First-principles data

1. perovskite LuGaO$_3$: HSE06 E$_{form}$ -2.8 eV per atom
2. In$_3$Ga$_2$AlGeSb$_5$ (Fmm2), middle pair: SCAN+rVV10 theoretical E$_{gap}$ (HOMO-LUMO) 0.000 eV
3. BaTiNiAs$_2$, (100) surface slab, thickness ~12 Å, Ta replacing the outermost Ti atoms: HISS theoretical bandgap energy 0.0 eV
4. RuRh$_2$ (I4/mmm), (001)-oriented surface, slab thickness = 17.0 Å: MS-PBEl (remark: doubtful: it includes the strain energy of another functional's geometry) surface energy γ 2.6 J/m2
5. rock-salt lead telluride, P substituting for Pb, substitution level 1/16: r²SCAN theoretical widest band gap in the vicinity of the Fermi level 1.013 eV, theoretical E$_{gap}$ (HOMO-LUMO) 0.000 eV; vs experiment: undoped PbTe (rock salt, Fm-3m): band gap 0.19 eV (4 K, earlier experiment)
6. ordered AlAs$_{0.6}$Sb$_{0.4}$ (Imm2), (010)-oriented surface, slab thickness = 10.4 Å: PBEsol IP 5.1 eV
7. SrNiGe3 (I4mm), (100) surface, 4.3 Å film: HSE06 electronic density of states near the Fermi level (within about 0.2 eV) 0.477 states/eV per atom
8. ordered K$_{0.5}$Na$_{0.5}$TaO$_3$ (Fm-3m), Pb substituting for Na, substitution level 1/4: optB88-vdW (remark: doubtful: it includes the strain energy of another functional's geometry) substitution energy E$_{sub}$ 2.1 eV
9. TiVO$_4$ (P2$_1$/m): HISS total magnetic moment per atom 0.2 μ_B/atom
10. UNi2In (Fm-3m), Hf substituting for U, 1 in 8: r²SCAN electronic density of states near the Fermi level (within about 0.4 eV) 1.373 states/eV per atom
11. Sc$_2$Co$_6$B (Fm-3m), neutral B on the Co site, supercell of 36 atoms: PBEsol greatest distance moved by any host atom 0.219 Å
12. Pt2PdGe4 (R-3m): LDA (remark: doubtful: it includes the strain energy of another functional's geometry) E$_{form}$ -0.4 eV per atom
13. ordered Cd$_{0.4}$Zn$_{0.6}$O (R-3m): HSE06 theoretical widest band gap in the vicinity of the Fermi level 1.696 eV, theoretical E$_{gap}$ (HOMO-LUMO) 1.696 eV; vs experiment: Cd0.4Zn0.6O (alloy, wurtzite, P63mc): optical gap 2.95 eV (direct, electrodeposited polycrystalline film, optical transmission)
14. CaCu$_2$Zn$_3$ (P6/mmm), neutral missing Ca atom, supercell of 36 atoms: r²SCAN average outward movement of the atoms coordinating the defect site -0.043 Å, greatest distance moved by any host atom 0.202 Å
15. MgPd$_5$Zn$_2$ (I4/mmm), (100)-oriented surface, slab thickness = 8.2 Å: r²SCAN+D3(BJ)+SOC (remark: doubtful: it includes the strain energy of another functional's geometry) surface energy γ 1.9 J/m2
16. Co2HfSi2 (I4/mmm), Ca substituting for Hf, 1 in 5: AM05 electronic density of states near the Fermi level (within about 0.4 eV) 0.568 states/eV per atom
17. ZrTiSi (I4/mmm), (001)-oriented surface, slab thickness = 7.3 Å: HSE12s (remark: doubtful: it includes the strain energy of another functional's geometry) surface energy γ 1.8 J/m2
18. Cu$_2$ZnO$_4$ (I4$_1$/amd): GW (G0W0@r²SCAN) (remark: not the ground state; doubtful) theoretical widest band gap in the vicinity of the Fermi level 1.356 eV, theoretical E$_{gap}$ (HOMO-LUMO) 1.356 eV
19. Cd$_4$OF$_6$ (P4$_2$/nmc), Cl substituting for F (site 1 of 2), substitution level 1/24: SevenNet-0 (machine-learned potential) substitution energy E$_{sub}$ 2.2 eV
20. Zr$_8$Cu (I4/mmm), (100)-oriented surface, slab thickness = 9.5 Å: HSE06 work function φ 3.4 eV
21. SrHfV$_2$O$_8$ (C2/m), S substituting for O (site 2 of 3), substitution level 1/32: PBEsol substitution energy E$_{sub}$ 2.4 eV
22. Sc$_4$GaGeC$_2$ (P-6m2), (11-20)-oriented surface, slab thickness = 4.9 Å: PBEsol surface energy γ 1.6 J/m2
23. LaCo$_2$Zn$_5$, (010) surface slab, roughly 7 angstroms thick, using the ordered phase's crystallographic axes, outermost zinc atoms replaced by cadmium: PBEsol nearest-neighbor distance averaged over all atoms 2.509 Å, thickness between the outermost atoms 6.796 Å, distance from a substituted site to the nearest host atom in the film 2.641 Å
24. MnAl (P4/mmm), (101) surface, 10.7 Å film: HISS theoretical bandgap energy 0.0 eV
25. ordered Cd$_2$SnSe$_{1.5}$S$_{2.5}$ (Pm): optPBE-vdW (remark: doubtful: it includes the strain energy of another functional's geometry) enthalpy of mixing ΔH$_{mix}$ from the I-42m end members Cd$_2$SnSe$_4$ and Cd$_2$SnS$_4$ 1.948 meV/atom
26. CuMnBr$_6$ (C2/m), neutral Br self-interstitial, supercell of 24 atoms: rVV10 greatest distance moved by any host atom 1.850 Å
27. HfAsO$_4$F (C2/m), Se substituting for O (site 1 of 3), substitution level 1/16: HSE06 lattice constant a 8.707 Å, unit-cell edge length b 6.655 Å, c 6.843 Å, average nearest-neighbor distance at the doped site 2.220 Å, relative change in volume per atom 4.666 %
28. Ag$_4$Cu$_3$ (C2/m), (001)-oriented surface, slab thickness = 15.1 Å: PBEsol electronic density of states near the Fermi level (within about 0.2 eV) 0.312 states/eV per atom
29. Na$_2$TlInS$_4$ (P2/m), Zn substituting for Tl, substitution level 1/4: HSE06 substitution energy E$_{sub}$ 0.3 eV
30. MgHg$_2$Te$_3$ (Cc), (010)-oriented surface, slab thickness = 13.7 Å: PBEsol surface energy γ 0.3 J/m2
31. BaS6 (C2/c): HSE06 E$_{form}$ -0.6 eV per atom
32. Pu$_3$Ga (Pm-3m), (111)-oriented surface, slab thickness = 5.1 Å: r²SCAN (remark: not the ground state) total magnetic moment per atom 4.4 μ_B/atom